DFT results

Zr2Mo3C3Sn2 (space group P3m1); vdW-DF-cx; formation enthalpy: 0.48 eV/atom
CaGa₂Al₂ (space group #12); DFT-PBEsol; V/N: 20.4 A^3/atom; vs observed: CaGa2Al2 (I4/mmm): volume = 20.16 Å³/atom (diffraction)
CaCdZn (space group #46), (001) biaxial strain, ε = +3%; WC; electronic density of states near the Fermi level (within about 0.2 eV): 0.609 states/eV per atom
hcp Pt (space group #194), (0001) biaxial strain, ε = +3%; DFT-PBE; electronic density of states near the Fermi level (within about 0.2 eV): 2.389 states/eV per atom; Fermi velocity averaged over the Fermi surface: 2.819 10⁵ m/s; avg. in-plane stress (+ = tension): 7.604 GPa
ZnO; MS2; computed VBM–CBM gap: 0.73 eV; vs observed: band gap = 3.2 eV (bulk)
Sn₄S₇Se (space group #6), [100] axis strained uniaxially by +3%; PBE+D3(BJ); distance from Sn to its farthest first-shell neighbor: 2.729 Å; mean transverse normal strain: -0.845 %
Cd₂SnZnO₄ (space group #38), under an applied pressure of 6 GPa; HSE06@PBE; computed smallest valence-to-conduction band gap at the same k-point: 2.318 eV
GeSi₉C₄ (space group #8), (100) biaxial strain, ε = +1.5%; DFT-PBEsol; V/N: 14.3 A^3/atom
PdCoOSe (space group #160), [0001] axis strained uniaxially by -1.5%; DFT-PBEsol; mean transverse normal strain: 0.747 %
LaYRh₆Sn₄ (space group #191); DFT-PBE; theoretical density: 9.041 g/cm3; mean NN distance: 2.774 Å; lattice parameter a: 5.834 Å; unit-cell edge length c: 8.227 Å; avg. NN distance at the Rh site (8 neighbors): 2.788 Å
Pb₂HfTiO₆ (space group #25), [010] axis strained uniaxially by +1%; DFT-PBEsol (remark: doubtful); CBM effective mass: 1.04 m_0
WMo2Si6 (space group C222), +0.5% biaxial strain in the (010) plane; DFT-PBEsol; E(ε) − E(0): 1.026 meV/atom; avg. in-plane stress (+ = tension): 2.580 GPa
calcite-type GaBO3 (space group R-3c); GLLB-SC; CBM effective mass: 0.53 m_0
YScO₃ (space group #194), +1.6% [11̄00] uniaxial strain, lateral dimensions fixed; DFT-PBE (remark: doubtful); directionally averaged hole effective mass (harmonic mean): 1.415 m_0
BaTiO₃ (space group #38), (001) biaxial strain, ε = +1%; DFT (LDA); E(ε) − E(0): 2.647 meV/atom; avg. in-plane stress (+ = tension): 3.625 GPa
TaZrN₂ (space group #187), lattice fixed to that of HfZrN₂; DFT-PBEsol; mean NN distance: 2.245 Å; avg. NN distance at the Ta site (6 neighbors): 2.226 Å